Calculations on ZnCr2O4 (Fd-3m) with BEEF-vdW, with its ensemble's spread yield a formation energy of -1.93 eV per atom. Measurements on ZnCr2O4 (Fd-3m) find a formation enthalpy of -1554 kJ/mol (298 K).
With optB88-vdW, we obtain for SeO2 (P42/mbc) a formation energy of -0.78 eV per atom. Experiment gives it a formation enthalpy of -56.36 kcal/mol (291 K).
With OFR2, we obtain for B2 RhGa a formation energy of -0.66 eV per atom. In experiments on RhGa (Pm-3m), the formation enthalpy is -146 kJ/mol (give or take 0.024, by direct synthesis calorimetry).
Calculations on B2 ZrRu with B3LYP yield a formation energy of -0.93 eV per atom. In the lab, it shows a formation enthalpy of -137 kJ/mol, or -0.712 eV/atom (calorimetry).